First-principles data

formula & space group & system & method & remark & result & experimental value \\
\hline
Zr2NbN3 & Immm & - & DFT-PBEsol & - & DOS within ~0.2 eV of E_F 0.357 states/eV per atom & - \\
ordered In₀.₅Ga₀.₅P₀.₇₅Sb₀.₂₅ & Cm & - & DFT-r2SCAN & - & calculated bandgap 0.2 eV & - \\
cubic BaTiO3 & Pm-3m & - & DFT-PBE & - & mean atomic volume 13 Å^3/atom & volume = 12.89 Å³/atom (diffraction) \\
ZrNb₇N₈ & Cmmm & - & PET-OMAD-S (machine-learned potential) & - & bulk modulus 296 GPa & - \\
4H-SiC & P6₃mc & starting from the P63mc structure & DFT-PBEsol & - & total energy with respect to the R3m structure -0.56 meV/atom & - \\
S & Pm3̄m & - & DFT-PBE & - & DOS within ~0.2 eV of E_F 0.466 states/eV per atom; average v_F 14.67 10⁵ m/s & - \\
L12 MnPt₃ & Pm3̄m & pressurized to 1.5 GPa & DFT-PBE & - & mean atomic volume 15 Å^3/atom & MnPt3 (Pm-3m) at ambient pressure: volume = 14.80 Å³/atom (diffraction) \\
PbTiO₃ & P4mm & under biaxial strain of +3.6% in the (100) plane, other dimensions fixed & DFT (LDA) & - & E(ε) − E(0) 22.17 meV/atom; mean biaxial stress (tension positive) 7.661 GPa & - \\
Hf2ZrGeO8 & P2 & - & DFT-r2SCAN & - & formation energy -3.3 eV atom⁻¹ & - \\
LaIn₂N₃ & P3̄m1 & 17% unlike-species pairs, P3̄m1 ordering & r2SCAN+SOC & - & mean atomic volume 14 Å^3/atom & - \\
InGa2AlTe4 & P3m1 & - & PET-OMat-S+D3(BJ) (machine-learned potential) & without LO-TO splitting & maximum zone-center phonon frequency (no LO-TO splitting) 376 cm-1 & - \\
modderite (CoAs) & - & (001) biaxial strain, ε = +3% & DFT-PBE & - & mean atomic volume 14 Å^3/atom & unstrained CoAs (Pnma): volume = 13.52 Å³/atom (diffraction) \\
ZnSe & - & -1.2% [110] uniaxial strain & MACE-MPA-0 (machine-learned potential) & - & E(ε) − E(0) 0.788 meV/atom; uniaxial stress σ (positive in tension) -0.891 GPa & - \\
Si₂As₂O & Cmc2₁ & - & PBEsol+D3(BJ) & - & conduction-band effective mass 0.37 m0 & - \\
wurtzite AlSb & - & - & PBEsol+D4 & - & mean atomic volume 29 Å^3/atom & AlSb (F-43m): volume = 28.86 Å³/atom (diffraction) \\
CoNi4Si10 & I4/mmm & - & DFT-PBE & - & mean atomic volume 13 Å^3/atom & - \\